{"compound": "MgPb2S2Se", "space_group": "Immm", "method": "revPBE", "theoretical bandgap energy [eV]": 0.7}
{"compound": "NbRu3O8", "space_group": "Cmmm", "system": "-1.5% uniaxial strain along [100]", "method": "revPBE", "theoretical bandgap energy [eV]": 0.0}
{"compound": "Ba2SrPbO", "space_group": "P4/mmm", "system": "+2.4% biaxial strain in the (001) plane", "method": "HSE06", "theoretical bandgap energy [eV]": 0.2}
{"compound": "CuInW2O8", "space_group": "P2", "method": "WC", "theoretical bandgap energy [eV]": 0.6}
{"compound": "indium(I) iodide", "system": "free-standing 2D crystal, +1.6% biaxial strain in its plane", "method": "PBEsol", "theoretical bandgap energy [eV]": 1.9}
{"compound": "ScAlN2", "space_group": "P4/mmm", "method": "GW (G0W0 from PBE)", "theoretical bandgap energy [eV]": 1.9}
{"compound": "Rh2Sn", "space_group": "Pnma", "system": "+2% uniaxial strain along [010], other dimensions held", "method": "r²SCAN", "theoretical bandgap energy [eV]": 0.0}
{"compound": "zinc-blende ZnSe", "method": "GLLB-SC", "theoretical bandgap energy [eV]": 2.4, "experiment": "band gap = 2.8 eV (0 K)"}
{"compound": "Nb3Br8", "space_group": "R-3m", "system": "+2% biaxial strain in the (0001) plane", "method": "HSEsol", "theoretical bandgap energy [eV]": 0.2, "experiment": "unstrained Nb3Br8 (layer-dimerized low-temperature phase, R-3m): optical gap = 0.37 eV (single crystal, FTIR transmission spectroscopy)"}
{"compound": "In5Al3N8", "space_group": "C2/m", "method": "HSE06@PBE", "theoretical bandgap energy [eV]": 2.2}
{"compound": "CaCdAsI", "space_group": "Pmm2", "system": "at 1 GPa", "method": "HSE06@PBE", "theoretical bandgap energy [eV]": 1.7}
{"compound": "Ti6CN5", "space_group": "P2/m", "system": "-3% uniaxial strain along [010]", "method": "r²SCAN", "theoretical bandgap energy [eV]": 0.0}